DFT results

orthorhombic Cl1 H1 Mn1 O1 (Cmc2_1) by PBEsol => largest local spin magnetic moment μ_spin 4.422 μB
monoclinic Hf1 S3 Se1 Ti1 (Pm), +0.5% (100) biaxial strain by HSE06+D3 => unit cell dimension a 6.010 angstrom, lattice constant b 3.556 angstrom, c 6.155 angstrom, volumetric mass density 5.069 g/cm3, average nearest-neighbor distance 2.468 angstrom, distance from sulfur to the closest atom in its first coordination shell 2.440 angstrom
tetragonal Al1 Au2 Ga1 Ti2 (P-4m2) by HSE06 => bulk modulus 134 GPa
tetragonal Cd1 Hg4 Se2 Te3 (I-4m2) by PBEsol => atomic volume 32 A^3/atom
tetragonal Al1 Fe3 Pt12 (P4/mmm), +1.5% (001) biaxial strain by r²SCAN => magnetic moment 0.3 μB/atom
tetragonal Ba2 Bi1 I1 (P4/mmm) by TM => atomic volume 44 A^3/atom
monoclinic Bi2 O2 Se3 Sr2 (C2/m) by PBEsol => atomic volume 24 A^3/atom; vs measured: Bi2 O2 Se3 Sr2 (P21/c): volume 24.33 Å³/atom (295 K, diffraction)
CaBrCl (Cmmm) by rev-vdW-DF2 => atomic volume 31 A^3/atom
cubic Ba2 Co1 O6 P1 (Fm-3m), alternating spin-up and spin-down (111) planes by LDA => magnetic moment 0.0 μB/atom
orthorhombic Ba1 N3 Ru1 (Pmc2_1) by r²SCAN => mean density of states in a window of roughly ±0.2 eV centred on EF 0.219 states/eV per atom
tetragonal zircon BiVO4 (I41/amd), +1.6% biaxial strain in the (100) plane, other dimensions held by HSE06 => average nearest-neighbor distance 1.824 angstrom, distance from vanadium to the closest atom in its first coordination shell 1.707 angstrom, maximum distance from V to its first-shell neighbors 1.716 angstrom
rhombohedral Cu1 In1 O6 Sn2 (R3), ε_[11-20] = -1%, uniaxial by MACE-MPA-0 (machine-learned potential) => atomic volume 13 A^3/atom
orthorhombic Al4 O4 Si1 (Cmc2_1) by SevenNet-l3i5 (machine-learned potential) (remark: without LO-TO splitting) => highest optical phonon frequency at Γ 764 cm-1
tetragonal Al2 Ge1 Se1 (I-42d), 4 GPa by r²SCAN => atomic volume 22 A^3/atom
rhombohedral ordered Mg0.5Zn0.5In (R-3m) by PBEsol => atomic volume 22 A^3/atom
Be2Zn3Se3Te2 (R3m) by HSE06 => calculated direct band gap 1.900 eV